Calculated properties

compound	space group	system	method	remark	highest zone-center phonon [cm-1]	measured
EuGe2-type barium silicide	-	+1.5% isotropic strain within the (10-10) plane	HSE06 hybrid DFT	without LO-TO splitting	408	BaSi2 (orthorhombic, Pnma): highest zone-centre phonon 486 cm⁻¹ (film, Raman microscopy)
zinc-blende copper monoxide	-	+1.2% strain applied along the [110] axis	HSE06 hybrid DFT	without LO-TO splitting	243	unstrained CuO (monoclinic tenorite, C2/c): highest zone-centre phonon 633.5 cm⁻¹ (powder, in situ Raman)
Tl₂VF₆	Fm-3m	-	MACE-MPA-0 (machine-learned potential)	without LO-TO splitting	578	-
Sn6SiC	P3m1	+1.5% biaxial strain in the (0001) plane, other dimensions held	DFT (PBEsol)	without LO-TO splitting	516	-
magnesium metavanadate (MgV₂O₆)	C2/m	+0.8% isotropic strain within the (001) plane	r2SCAN meta-GGA	doubtful: this method may have relaxed the cell to another structure than the given one; without LO-TO splitting	1014	unstrained MgV2O6 (C2/m): highest zone-centre phonon 925 cm⁻¹ (powder, Raman)
ordered Mg₀.₅Cd₀.₂₅Zn₀.₂₅Te	Pmm2	applied [010]–[100] shear of +1.12%	DFT (PBEsol)	without LO-TO splitting	264	-
ordered Cs₀.₄Na₀.₆H	C2/m	-	r2SCAN meta-GGA	without LO-TO splitting	834	-
ordered BeZn₁.₅Cd₀.₅SeTe₂	C2	-	PET-OMat-S (machine-learned potential)	without LO-TO splitting	451	-
LaPtBiO₆	P312	-	r2SCAN meta-GGA	without LO-TO splitting	649	-
Ag₂GeTe₂S	Cmc2₁	at a pressure of 2 GPa	r2SCAN meta-GGA	without LO-TO splitting	330	-
Ca2Au2AsP	P3m1	+1.8% shear strain between [0001] and [11-20]	PET-MAD-S 1.6 (machine-learned potential)	doubtful; without LO-TO splitting	217	-
Cu₂SnGaP₄	I-4	-	DFT (PBEsol)	without LO-TO splitting	339	-
Li₆YLuAs₄	C2/m	+2% isotropic strain within the (100) plane	r2SCAN meta-GGA	without LO-TO splitting	445	-
rutile molybdenum(IV) oxide	P4₂/mnm	-	SevenNet-l3i5 (machine-learned potential)	without LO-TO splitting	816	MoO2 (monoclinic, P21/c): highest zone-centre phonon 740 cm⁻¹ (film, Raman spectroscopy)
Nb₃MoRu₂	Cmmm	-	PET-OMAD-S (machine-learned potential)	without LO-TO splitting	245	-
Ti₃V₃C₅N	P4/mmm	-	MACE-MPA-0 (machine-learned potential)	without LO-TO splitting	659	-